With r²SCAN, we obtain for CsCaSbCl6 (P312) a calculated minimum vertical band gap of 3.906 eV.

With LDA, we obtain for a (0 0 1)-oriented surface of MgB₄ (magnesium tetraboride) (Pnma) (slab thickness = 7.4 Å) (remark: doubtful: the gap is so narrow that the bands may be crossed or inverted) a calculated minimum vertical band gap of 0.743 eV.

Calculations on Nb₂Sn₃S₁₀ (C2/m) with rev-vdW-DF2 yield a calculated minimum vertical band gap of 0.522 eV.

Calculations on the Ag₂In₂GeO₆(0 1 0) surface (C2/m) (slab thickness = 9.5 Å) with GGA-PBEsol yield a calculated minimum vertical band gap of 0.395 eV.

With GGA-PBEsol, we obtain for GaAl₂Sb₃ (Cc) a calculated minimum vertical band gap of 0.906 eV.

With HSE, we obtain for the CsKZnSn(0 1 0) surface (Ama2) (slab thickness = 12.3 Å) (remark: doubtful: the gap is so narrow that the bands may be crossed or inverted) a calculated minimum vertical band gap of 0.089 eV.

With LDA, we obtain for a sheet of Na₂ZrCl₆ (sodium hexachlorozirconate) (R-3) (thickness of 4 layers) a calculated minimum vertical band gap of 3.552 eV.

Calculations on a sheet of HfPtSe₃Te (Cm) (1-layer) with HSE06+D3(BJ) yield a calculated minimum vertical band gap of 0.824 eV.

With HSE, we obtain for the CdHg₂Te₃(1 0 0) surface (I-4m2) (slab thickness = 9.2 Å) a calculated minimum vertical band gap of 1.477 eV.

Calculations on the GaAl₄P₄As(0 1 0) surface (Cm) (slab thickness = 3.9 Å) with GGA-PBEsol yield a calculated minimum vertical band gap of 2.162 eV.

Calculations on perovskite bismuth indate (Pna2₁) with HSE yield a calculated minimum vertical band gap of 4.364 eV.

Calculations on the Ag₂GeS₂Te(1 0 0) surface (Imm2) (slab thickness = 6.2 Å) with HISS yield a calculated minimum vertical band gap of 1.901 eV.

With HISS, we obtain for a sheet of AgHS (Aem2) (2 layers) a calculated minimum vertical band gap of 3.346 eV and a direction-averaged hole mass m_h (harmonic mean) of 0.406 m_e.

With HSE12s, we obtain for the Ga₂Al₅N₇(1 0 0) surface (C2/m) (slab thickness = 9.1 Å) (remark: doubtful: the cells may differ in a second way, such as a distortion that only some of them made, so their differences needn't come from the stated change) a calculated minimum vertical band gap of 3.462 eV.

With r2SCAN+rVV10, we obtain for the ordered Cd₀.₅Hg₀.₅S(0 1 0) surface (Pmc2₁) (slab thickness = 14.3 Å) a calculated minimum vertical band gap of 1.071 eV.

Calculations on a (11-20) film of Ga₄BP₄Sb (roughly 8 angstroms thick, using the ordered phase's crystallographic axes) with HSE yield a calculated minimum vertical band gap of 1.123 eV.

With HSE06+D3(BJ), we obtain for a sheet of HfZr₂S₃Te₃ (P1) (thickness of 2 layers) (remark: doubtful) a calculated minimum vertical band gap of 0.522 eV.

With HSE, we obtain for the (110) surface of Ga3As2Sb (Cmc21) (12.1 Å film) a calculated minimum vertical band gap of 1.629 eV.

Calculations on LaTaN₂O (Pbcm) with HISS yield a calculated minimum vertical band gap of 3.011 eV. As measured, LaTaN2O (alloy, Imma) has a band gap of 2.0 eV (optical measurement).

Calculations on the In₃GaP₂Sb₂(11-20) surface (R3m) (slab thickness = 6.5 Å) with LDA yield a calculated minimum vertical band gap of 0.587 eV.

Calculations on a sheet of SnGeO₃ (P2₁/c) (1-layer) with r²SCAN yield a calculated minimum vertical band gap of 2.824 eV.

Calculations on a sheet of HfZrTiS₆ (Cm) (1-layer) with rVV10 yield a calculated minimum vertical band gap of 0.667 eV.

With LDA, we obtain for the MgSiPAs(0 1 0) surface (Cc) (slab thickness = 8.3 Å) a calculated minimum vertical band gap of 0.884 eV.

With r²SCAN, we obtain for the K₂HgSeTe(0 1 0) surface (P2₁/m) (slab thickness = 9.1 Å) a calculated minimum vertical band gap of 2.242 eV.